Q: What does PBEsol give for Ta5NbAs2P4 (#8)?
A: The average volume per atom is 16 Å³/atom.

Task: estimate the LDA result for CsCl-type ThP.
Answer: average volume per atom 21 Å³/atom
When ThP (Fm-3m) is measured, the volume is 24.69 Å³/atom (diffraction).

Task: estimate the PET-OMAD-S (machine-learned potential) result for L12 TiRh3.
Answer: average volume per atom 14 Å³/atom
Measurements on it find a volume of 13.96 Å³/atom (diffraction).

Task: estimate the PBEsol result for Na6AsPS8 (#81).
Answer: average volume per atom 21 Å³/atom

Task: estimate the PBEsol result for Li2AgBi (#216).
Answer: average volume per atom 19 Å³/atom
When it is measured, the volume is 19.10 Å³/atom (diffraction).

Q: What does r²SCAN+D3(BJ)-ATM give for YScInN3 (#44)?
A: The average volume per atom is 13 Å³/atom.

Task: estimate the PBEsol result for MgCdO2 (#115).
Answer: average volume per atom 14 Å³/atom

Q: What does PBEsol give for Co (#225)?
A: The average volume per atom is 10 Å³/atom.
In the lab, it shows a volume of 11.17 Å³/atom (diffraction).

Q: What does PET-OMat-S (machine-learned potential) give for FeCu4Al5 (#123)?
A: The average volume per atom is 13 Å³/atom.

Q: What does PBEsol give for ScIn2GaAl2N6 (Cm)?
A: The average volume per atom is 13 Å³/atom.

Task: estimate the PBEsol result for Pt (#63).
Answer: average volume per atom 15 Å³/atom
Experiment gives Pt (Fm-3m) a volume of 15.08 Å³/atom (diffraction).

Task: estimate the PBEsol+D3(BJ) result for Sr (Fm-3m).
Answer: average volume per atom 49 Å³/atom
Measurements on Sr (Fm-3m) find a volume of 56.32 Å³/atom (diffraction).

Task: estimate the MEAM (force field) result for Ni2Cu3 (#166).
Answer: average volume per atom 11 Å³/atom

Task: estimate the PBE result for Mg5Se2Te3 (#12).
Answer: average volume per atom 24 Å³/atom

Task: estimate the PBE+D3(BJ) result for S (#65).
Answer: average volume per atom 16 Å³/atom
Measurements on S (Fddd) find a volume of 25.76 Å³/atom (298 K, diffraction).

Task: estimate the PBE result for Sr2HfNbO6 (#123).
Answer: average volume per atom 14 Å³/atom

Q: What does BLYP+D3 give for Cs3SnPb2I9 (#164)?
A: The average volume per atom is 50 Å³/atom.

Task: estimate the MACE-MPA-0 (machine-learned potential) result for BaNCSCl (#11).
Answer: average volume per atom 25 Å³/atom
In the lab, it shows a volume of 23.32 Å³/atom (diffraction).

Q: What does GFN1-xTB (tight binding) give for Ge3Si (P-4m2)?
A: The average volume per atom is 24 Å³/atom.

Task: estimate the SevenNet-l3i5 (machine-learned potential) result for Na4MgCdCl8 (#10).
Answer: average volume per atom 24 Å³/atom

Task: estimate the r²SCAN result for ZrGeO4 (C2/m).
Answer: average volume per atom 13 Å³/atom
In the lab, ZrGeO4 (I41/a) shows a volume of 10.41 Å³/atom (diffraction).

Task: estimate the PBEsol result for Na4Zn4AsPSb2 (#107).
Answer: average volume per atom 21 Å³/atom

Q: What does PBE give for Al4AsP3 (#215)?
A: The average volume per atom is 22 Å³/atom.

Q: What does PBEsol give for Al2InB3Sb5As (#1)?
A: The average volume per atom is 23 Å³/atom.

Task: estimate the PBEsol result for body-centered cubic Mo.
Answer: average volume per atom 15 Å³/atom
In the lab, it shows a volume of 15.58 Å³/atom (diffraction).

Q: What does PET-OMat-S (machine-learned potential) give for Sr4SSe3 (R-3m)?
A: The average volume per atom is 30 Å³/atom.

Q: What does PBE+D3(BJ) give for WMoS2Se2 (#8)?
A: The average volume per atom is 19 Å³/atom.

Q: What does PBE+D3(BJ) give for In2TeSe (#160)?
A: The average volume per atom is 32 Å³/atom.

Q: What does r²SCAN give for TaNbC2 (P-6m2)?
A: The average volume per atom is 13 Å³/atom.

Q: What does PET-OMAD-S+D3(BJ) (machine-learned potential) give for fergusonite YNbO4 (#15)?
A: The average volume per atom is 12 Å³/atom.
Experimentally, it has a volume of 12.36 Å³/atom (diffraction).

Task: estimate the PBEsol result for TiSiO4 (#65).
Answer: average volume per atom 9 Å³/atom

Q: What does PBE+D3(BJ) give for Zn2PI (#160)?
A: The average volume per atom is 25 Å³/atom.